DFT results

r2SCAN+rVV10 predicts that Sn2SeCTe5 (P3m1) has a volume of 27.9 Å³/atom.

PBE predicts that NbVCB (R3m) (+1% uniaxial strain along [0001]) has a volume of 10.7 Å³/atom.

PET-MAD-S 1.6 (machine-learned potential) gives InBPAs (P3m1) a volume of 19.3 Å³/atom.

CHGNet 0.3.0 (machine-learned potential) gives wurtzite aluminum arsenide (-0.75% uniaxial strain along [1-100]) a volume of 23.5 Å³/atom. When unstrained AlAs (F-43m) is measured, the volume is 22.67 Å³/atom (diffraction).

PET-MAD-S 1.6 (machine-learned potential) predicts that In4As3N (P-43m) has a volume of 24.6 Å³/atom.

PBE+D3(BJ) gives ordered GaTe$_{0.75}$Se$_{0.25}$ (P3m1) a volume of 28.6 Å³/atom.

PBE gives CdZnS2 (R-3m) a volume of 18.7 Å³/atom.

SevenNet-l3i5 (machine-learned potential) predicts that ordered Mg$_{0.5}$Zn$_{0.5}$GeO$_{3}$ (R3) (-0.8% uniaxial strain along [11-20]) has a volume of 10.2 Å³/atom.

MACE-MPA-0 (machine-learned potential) predicts that Co2OS (P3m1) (remark: doubtful: it relaxed to a cell whose proportions differ from the given one's by over 8%) has a volume of 14.9 Å³/atom.

r2SCAN gives Al$_{3}$LuO$_{6}$ (R3) a volume of 9.5 Å³/atom.

Buckingham (force field) gives TiO2 (P6222) (-3% biaxial strain in the (11-20) plane) a volume of 21.1 Å³/atom. Experimentally, unstrained TiO2 (P42/mnm) has a volume of 10.39 Å³/atom (300 K, diffraction).

rev-vdW-DF2 predicts that Mo4SeTe7 (Pm) has a volume of 24.8 Å³/atom.

PET-OMat-S (machine-learned potential) predicts that hexagonal diamond tin (P6$_{3}$/mmc) (-2% biaxial strain in the (11-20) plane) has a volume of 35.9 Å³/atom. As measured, unstrained Sn (I41/amd) has a volume of 27.05 Å³/atom (diffraction).

PBE+D3(BJ) predicts that ordered InSe$_{0.75}$S$_{0.25}$ (P3m1) has a volume of 28.4 Å³/atom.

r2SCAN+D3(BJ)-ATM gives AgLaOTe (P3m1) a volume of 25.7 Å³/atom.

PET-OMat-S (machine-learned potential) gives ZrGeO$_{4}$ (zirconium germanate) (R-3m) a volume of 26.1 Å³/atom. In the lab, ZrGeO4 (I41/a) shows a volume of 10.41 Å³/atom (diffraction).

PBE gives ordered Zr$_{0.25}$Ti$_{0.75}$Si (Pm) (-3% biaxial strain in the (001) plane) a volume of 15.2 Å³/atom.

PET-MAD-S 1.6 (machine-learned potential) predicts that MoSiC2 (P-4m2) has a volume of 11.7 Å³/atom.

MACE-MPA-0 (machine-learned potential) gives AlCoTa (Cmmm) a volume of 14.3 Å³/atom.

PBEsol gives ordered Si$_{1.5}$Ge$_{0.5}$C (P3m1) a volume of 13.0 Å³/atom.

PBE+D3(BJ) predicts that Bi$_{4}$Sb$_{2}$Te$_{9}$ (C2/m) (+1.5% biaxial strain in the (001) plane) has a volume of 33.4 Å³/atom.

PBEsol predicts that MnMgTe$_{2}$ (P-4m2) (remark: not the ground state) has a volume of 31.8 Å³/atom.

LDA predicts that PbInS (R-3m) (at 2 GPa) has a volume of 25.8 Å³/atom.

PBEsol predicts that SnSi$_{2}$Ge$_{3}$ (Cm) (Cm order) has a volume of 23.5 Å³/atom.

BLYP gives Zn$_{2}$SrGe$_{2}$ (I4/mmm) (at 1 GPa) a volume of 22.3 Å³/atom.

PET-OMAD-S (machine-learned potential) gives rutile germania (-1.5% uniaxial strain along [001]) a volume of 9.4 Å³/atom. Experimentally, unstrained GeO2 (P42/mnm) has a volume of 9.26 Å³/atom (diffraction).

PBE gives VTi$_{2}$HfS$_{8}$ (Pmmm) (+2% biaxial strain in the (100) plane) a volume of 20.7 Å³/atom.

PET-MAD-S 1.6 (machine-learned potential) predicts that In2O3 (Pbca) (+3% biaxial strain in the (001) plane) has a volume of 12.9 Å³/atom. As measured, unstrained In2O3 (R-3c) has a volume of 12.61 Å³/atom (diffraction).

r2SCAN gives SnIn$_{2}$AgAu$_{4}$ (Pmm2) (-2.25% uniaxial strain along [100]) a volume of 20.6 Å³/atom.

PBE gives FeCr$_{2}$AuO$_{4}$ (C2/m) a volume of 11.7 Å³/atom.

MACE-MPA-0 (machine-learned potential) predicts that CoRh (Pm-3m) has a volume of 13.0 Å³/atom.

PBEsol gives spinel cadmium aluminum selenide a volume of 22.6 Å³/atom. In the lab, CdAl2Se4 (I-4) shows a volume of 25.20 Å³/atom (diffraction).